Simulation summary

crystal	symmetry	system	method	remark	result	measured
MoCl6	P-31m	at 2 GPa	r2SCAN+D3(BJ)	-	volume 22.4 Å³/atom	-
fct PtFe	-	+1.6% biaxial strain in the (001) plane	MEAM (force field)	not the ground state	volume 13.4 Å³/atom	unstrained PtFe (P4/mmm): volume 13.80 Å³/atom (diffraction)
Hf4O5	I4/m	-	HSE	-	theoretical band gap 0.00 eV	-
half-Heusler LuNiSb	-	-	MS2	-	volume 19.5 Å³/atom	volume 20.04 Å³/atom (diffraction)
LaAg3Sb2	P-3m1	-	GGA-PBEsol	-	volume 22.7 Å³/atom	-
CO2 (carbon dioxide)	P4_2/mnm	-	r2SCAN+rVV10+SOC	doubtful	hole mass (harmonic mean over directions) 3.078 m_e	-
PtNi7	P-6m2	-	MACE-MPA-0 (machine-learned potential)	-	shear modulus (Hill average) 81.23 GPa; Young's modulus (Hill average) 215.5 GPa; elastic constant C11 338.6 GPa; elastic constant C12 169.2 GPa; elastic constant C13 125.6 GPa; elastic constant C33 346.5 GPa	-
Sn2Zr2S7Se	P3m1	-	PET-OMat-S+D3(BJ) (machine-learned potential)	without LO-TO splitting	highest zone-center phonon 357 cm-1	-
Ag2NiAu9	C2/m	-	MACE-MPA-0 (machine-learned potential)	-	bulk modulus 126 GPa	-
AuNi2IO6	R3	-	PET-OMat-S (machine-learned potential)	without LO-TO splitting	highest zone-center phonon 565 cm-1	-
Sc3Zn2In	P4/mmm	-	DFT-LDA	-	density of states within about 0.2 eV of the Fermi level 0.841 states/eV per atom	-
CdS	R3m	-3% uniaxial strain along [1-100]	DFT-LDA	-	volume 23.5 Å³/atom	unstrained CdS (F-43m): volume 24.81 Å³/atom (diffraction)